Q: What does PET-MAD-S 1.6+D3(BJ) (machine-learned potential) give for BiTeF (P63mc)?
A: The elastic constant C44 is 3.61 GPa and the Poisson's ratio (Hill average) is 0.345.

Q: What does GLLB-SC give for InAl3Sb4 (Amm2) (+2% uniaxial strain along [001], other dimensions held) (remark: doubtful)?
A: The mean electron effective mass is 0.08 m_e.

Task: estimate the PET-MAD-S 1.6 (machine-learned potential) result for Sn3GeO8 (I-42m) (-1.2% biaxial strain in the (001) plane).
Answer: volume 11 Å³/atom

Q: What does PBE give for InSb-I (pressurized to 8 GPa)?
A: The volume is 31 Å³/atom.
Experimentally, InSb (F-43m) at ambient pressure has a volume of 34.12 Å³/atom (diffraction).